Computed values

Within DFT (PBEsol), Sn (P63/mmc) is found to have a mass density of 5.694 g cm⁻³, an average nearest-neighbour interatomic distance of 2.818 Å, a lattice parameter a of 4.606 Å, a c-axis length of 15.07 Å and a closest interatomic contact involving tin of 2.816 Å. Measurements on Sn (A5, I41/amd) find a density of 7.3 g/cm³ (298 K).

galena (PbS) (Fm-3m) was studied in PET-OMat-S (machine-learned potential), where its V/N equals 27.0 Å³/atom. Experimentally, it has a volume of 26.06 Å³/atom (250 K, diffraction).

monoclinic LiAuS2 (No. 15) was studied in DFT (PBE), where its CBM effective mass equals 0.55 mₑ.

Within DFT (PBEsol), GeSiO4 (Cmmm) (-0.8% uniaxial strain along [100]) (remark: without LO-TO splitting) is found to have a top zone-centre optical mode of 880 cm-1.

Within DFT (LDA), rhombohedral Mn2FeTe3 (No. 155) (under biaxial strain of -0.75% in the (0001) plane) is found to have a DOS within ~0.4 eV of EF of 1.151 states/eV per atom, a spin polarization near the Fermi level of -44.30 % and a maximum site-projected spin moment of 3.416 μ_B.

Within SevenNet-l3i5 (machine-learned potential), tetragonal CsP4F13 (No. 82) (uniaxially strained by -2.25% along [001], zero transverse strain) is found to have a strain energy of 0.542 meV/atom and a σ (uniaxial, tension positive) of -0.446 GPa.

Within DFT (LDA), trigonal ordered Sn0.5Si0.5C (No. 156) (ε_[1-100] = +3%, uniaxial) is found to have a calculated bandgap of 0.89 eV.

Within MACE-MPA-0 (machine-learned potential), hexagonal Zr3Si3N8 (No. 174) (remark: without LO-TO splitting) is found to have a top zone-centre optical mode of 766 cm-1.